First-principles data

Crystal  Space group  System  Theory  Remark  Result  measured
B1 InN  -  -  DFT-PBEsol  doubtful  density of states within about 0.2 eV of the Fermi energy 0.010 states/eV per atom  -
KNaGeAs2  Ima2  -  HSE06@PBE  -  calculated VBM–CBM gap 1.3 eV  -
Sc₂InN₃  P-3m1  under 3 GPa pressure  PET-OMat-S (machine-learned potential)  -  cell volume per atom 12 A^3/atom  -
Au2ZnSiSe4  I-4  -  PET-OMat-S (machine-learned potential)  -  cell volume per atom 25 A^3/atom  -
Ge₂OF₅  C2/m  -  SevenNet-l3i5 (machine-learned potential)  -  polycrystalline shear modulus in the Voigt-Reuss-Hill approximation 31.21 GPa; Hill-averaged Young's modulus 81.88 GPa; Voigt-Reuss-Hill Poisson ratio ν_VRH 0.312; longitudinal sound speed in the polycrystalline material 5.068 km s⁻¹; polycrystalline shear wave velocity 2.650 km s⁻¹; Debye temperature from elastic wave velocities 385.8 K  -
IrCoAl₂  Fm-3m  -  DFT-PBEsol  -  lattice parameter a 5.848 Å; density ρ 10.13 g/cc; ⟨d_NN⟩ 2.532 Å; minimum first-shell distance around Al 2.532 Å; distance from Al to its farthest first-shell neighbor 2.532 Å  -
BiSbTe₃  -  sheet  HSE06@PBE  -  calculated lowest direct band-gap energy E_dir 1.413 eV  -
Ga5Al3Se6S2  P3m1  -  PBE+D3(BJ)  -  hole effective mass m_h* harmonically averaged over directions 0.366 m_0  -
Al2TeSe  -  sheet  DFT-PBE  -  min. optical phonon freq. at Γ (imag. as negative) 52.82 cm-1  -
chalcopyrite MgSiN₂  -  -2.4% isotropic strain within the (001) plane  DFT-r2SCAN  -  cell volume per atom 10 A^3/atom  -
CaZn5  P6/mmm  -  DFT-PBEsol  -  density of states within about 0.2 eV of the Fermi energy 0.347 states/eV per atom; melting temperature 974.1 K  melting point = 968 K
C40 CrSi₂  -  -1.5% isotropic strain within the (0001) plane  SevenNet-0 (machine-learned potential)  -  min. optical phonon freq. at Γ (imag. as negative) 114.5 cm-1  -
Hf₂SSe₃  P3m1  -  PBE+D3(BJ)  doubtful: the gap is so narrow that the bands may be inverted  average electron effective mass 0.44 m_0  -
monoclinic BaBiO₃  C2/m  +2% isotropic strain within the (100) plane  DFT-PBE  -  cell volume per atom 18 A^3/atom  unstrained BaBiO3 (C2/m): volume = 16.51 Å³/atom (diffraction)
PdIn2Zn  Pmm2  -  MACE-MPA-0 (machine-learned potential)  -  min. optical phonon freq. at Γ (imag. as negative) 57.26 cm-1  -
TiS₂  P-3m1  +3% isotropic strain within the (0001) plane  GFN1-xTB (tight binding)  doubtful: it relaxed to a cell whose proportions differ from the given one's by over 8%; without LO-TO splitting  maximum zone-center phonon frequency (no LO-TO splitting) 301 cm-1  -
EuNi9Si4  I4/mcm  -  PBE+U  -  magnetic moment per atom 0.5 Bohr magnetons per atom  -
Co2NiSi6  Cmcm  -  DFT-PBE  -  density ρ 4.926 g/cc; ⟨d_NN⟩ 2.316 Å; lattice parameter a 5.372 Å; length of lattice vector b 16.13 Å; unit-cell edge length c 5.371 Å  -
orthorhombic LaTaO₄  -  -  DFT-PBEsol  -  cell volume per atom 14 A^3/atom  volume = 13.61 Å³/atom (diffraction)
HfSe₂  -  sheet  DFT-PBEsol  -  average electron effective mass 0.30 m_0  -
B1 TiC  -  under 12 GPa pressure  PET-OMat-S (machine-learned potential)  -  cell volume per atom 10 A^3/atom  TiC (Fm-3m) at ambient pressure: volume = 10.13 Å³/atom (diffraction)
ZnGeN₂  P3m1  fixed ZnSiN₂ cell  DFT-PBE  -  min. optical phonon freq. at Γ (imag. as negative) 105.8 cm-1  -
Hf3ZrO8  I-42m  +3% biaxial strain in the (100) plane, other dimensions held  DFT-PBE  doubtful  energy relative to the unstrained structure 19.82 meV atom⁻¹  -
TiNbN₂  P4/mmm  -  DFT-PBE  -  cell volume per atom 10 A^3/atom  -